DFT results

LDA+U predicts that ScZnRhO4 (Imma, No. 74) (under biaxial strain of +1.5% in the (100) plane) has a theoretical lowest direct band-gap energy E_dir of 0.488 eV. GGA-PBEsol gives LaYV2O8 (I-4, No. 82) ((100) in-plane biaxial strain of -3%, no out-of-plane cell relaxation) a theoretical E_gap of 2.79 eV. vdW-DF-cx predicts that CoTiNi2N (P4/mmm, No. 123) has a magnetic moment of 0.00 Bohr magnetons per atom. HSE gives BaLaCd2Sn2 (P-3m1, No. 164) (remark: doubtful: it includes the strain energy of another functional's geometry) an E_f of -0.63 eV per atom. GAM predicts that In3Ga2P2Sb3 (R3m) has an atomic volume of 31.2 A^3/atom. GGA-PBEsol gives Cs2PtH4 (I4/mmm) an atomic volume of 23.1 A^3/atom. GGA-PBEsol gives ordered Sr0.5Ca0.5O2 (C2, No. 5) a m_h* (harmonic average over directions) of 1.477 mₑ, a polycrystalline shear modulus in the Voigt-Reuss-Hill approximation of 39.45 GPa, a Young's modulus (Voigt–Reuss–Hill average) of 102.8 GPa, an isotropic Poisson ratio (VRH) of 0.303 and a v_L (polycrystal) of 6.005 km s⁻¹. r²SCAN gives Sr2AuO2Br (R-3m, No. 166) (lattice fixed to that of Sr2AgO2Br) a frequency of the lowest Γ-point optical mode (negative values denote imaginary frequencies) of 50.54 cm-1, a mean high-frequency relative permittivity of 3.674, a directionally averaged long-wavelength refractive index of 1.917 and a double refraction (n_e − n_o) of -0.002. GGA-PBEsol predicts that KLuSe2 (P-3m1, No. 164) (under biaxial strain of +2% in the (10-10) plane) has a theoretical E_gap of 1.78 eV. r²SCAN gives SrCa2F6 (P-31m, No. 162) an effective mass of electrons of 0.58 mₑ. GGA-PBEsol gives Sr2Ca2AsS2Cl (Imm2, No. 44) (remark: doubtful) a mean high-frequency relative permittivity of 5.965 and a directionally averaged long-wavelength refractive index of 2.442. r²SCAN gives InNbO4 (indium orthoniobate) (Cmmm, No. 65) an atomic volume of 12.4 A^3/atom. Measurements on InNbO4 (P2/c) find a volume of 11.96 Å³/atom (diffraction). TPSSh gives ScAgTe2 (P-4m2, No. 115) a theoretical E_gap of 1.90 eV. MACE-MPA-0 (machine-learned potential) gives LaHgAsO (P4/nmm, No. 129) an E_f of -1.71 eV per atom. PET-OMAD-S+D3(BJ) (machine-learned potential) gives InAsS4 (I-4, No. 82) (remark: doubtful: it relaxed to a cell whose proportions differ from the given one's by over 8%) a bulk modulus K of 25 GPa. HSE gives NbCd2 (P6/mmm, No. 191) an atomic volume of 19.5 A^3/atom.